Within DFT (LDA), HgCdSSe in P3m1, #156 is found to have a bulk modulus B of 63 GPa. A (100)-oriented surface of ordered Si0.5Sn0.5 in Pmm2, #25 (d_slab = 6.4 Å, hydrogen termination) was studied in hybrid DFT (HSE06), where its electron affinity χ equals 3.07 eV. Within MEAM (force field), a (11-20)-oriented surface of alpha-zirconium in P63/mmc, #194 (slab thickness = 6.5 Å) is found to have a surface formation energy of 2.35 J/m2. In the lab, Zr (α (hcp), P63/mmc) shows a mean surface energy of 1.9 J/m². A (0001)-oriented film of lanthanum(III) chloride (LaCl3) (around 9 angstroms thick, outermost chlorine swapped out for fluorine) was studied in DFT (PBE), where its electron affinity χ equals 2.66 eV. A two-dimensional structure of ordered GaTe0.5Se0.5 in P3m1, #156 (2-layer) was studied in HSE06@PBE, where its computed band gap Eg equals 1.63 eV. When GaTe0.5Se0.5 (alloy, monoclinic, C2/m) is measured, the band gap is 1.8 eV (nanostructure, photoluminescence). A (010)-oriented surface of ordered Sc0.75Al0.25N in C2/m, #12 (slab thickness = 7.7 Å) was studied in DFT (PBEsol), where its surface formation energy equals 2.88 J/m2. Germanium at the aluminum position in CsCl-type AlIr (12.5% Ge doping) was studied in DFT (r2SCAN), where its cell parameter a equals 3.003 Å, its average of the 8 shortest interatomic distances from the doping site equals 2.594 Å and its ΔV_atom/V_atom equals 0.974 %. Within DFT (PBE), a (11-20)-oriented surface of CoFeMn in P3m1, #156 (slab thickness = 4.8 Å) (remark: doubtful) is found to have a WF of 4.51 eV. Within PET-OMat-S (machine-learned potential), Sn2CuAu in P-6m2, #187 (remark: without LO-TO splitting) is found to have a highest-frequency Γ mode without LO–TO splitting of 220 cm^-1. Within DFT (LDA), a sheet of 4H-SnS2 in P63mc (1 layer) is found to have a computed Eg^dir of 1.657 eV. As measured, bulk SnS2 (P-3m1) has a smallest direct gap of 2.88 eV (optical measurement). Within DFT (PBE), TaNb2C3 in P-3m1 is found to have a DOS near EF (about ±0.2 eV) of 0.329 states/eV per atom. A (110)-oriented surface of PtReS2Te2 in Imm2, #44 (slab thickness = 5.1 Å) was studied in DFT (PBEsol), where its WF equals 4.92 eV. Within r²SCAN+D3(BJ), a two-dimensional structure of 1T-titanium diselenide (1-layer slab) is found to have an energy of cleavage of 0.42 J/m2. TaTiGe2Si2 in C2, #5 was studied in DFT (PBEsol), where its shortest interatomic contact equals 2.553 Å. Sn5SiGe6 in P31m, #157 was studied in DFT (r2SCAN), where its cell parameter a equals 7.360 Å and its c equals 7.001 Å. Within DFT (PBEsol), niobium at the tungsten position in TiWSiGe in Pmm2, #25 (1-in-8 replacement) is found to have a DOS near EF (about ±0.4 eV) of 0.481 states/eV per atom. A sheet of Ge5SiP6 in Cm (1 layer) was studied in DFT (LDA), where its valence band maximum below the vacuum level equals 5.80 eV. Within PET-OMat-S (machine-learned potential), a neutral missing nitrogen atom in hexagonal gallium(III) nitride (36-atom supercell, Ga-rich conditions) is found to have a formation energy of 1.78 eV. RbO3Br in R3m, #160 was studied in r²SCAN+D4, where its computed band gap Eg equals 4.34 eV. Within PET-OMat-S (machine-learned potential), neutral iron on the nickel site in awaruite (Ni3Fe) (32-atom supercell, Ni-rich conditions) is found to have a formation energy of 0.51 eV. tetragonal zirconium oxide was studied in DFT (PBEsol), where its cell parameter a equals 3.585 Å, its c equals 5.178 Å, its density ρ equals 6.151 g/cm³, its mean nearest-neighbour (NN) spacing equals 2.074 Å and its mean nearest-neighbour (NN) distance of zirconium for a coordination number of 4 equals 2.074 Å. When ZrO2 (P42/nmc) is measured, a = 5.11 Å (tetragonal, face-centred fluorite-type cell) and the density is 6.1 g/cm³ (tetragonal). Within rev-vdW-DF2, ordered Sc0.8In0.2N in I4/m, #87 (remark: doubtful: it includes the strain energy of another functional's geometry) is found to have a heat of formation of -1.64 eV/atom. Within DFT (PBEsol), a sheet of Al3BN4 is found to have a valence band maximum below the vacuum level of 5.44 eV. Within DFT (PBEsol), a neutral missing cadmium atom in Zn2CdS3 in P3m1, #156 (24 atoms per supercell) (remark: doubtful: the moment doesn't fit the electron count, so bands are partly filled on this k-mesh) is found to have a total magnetic moment per cell of 0.778 μ_B and a largest local spin magnetic moment μ_spin of 0.092 μ_B.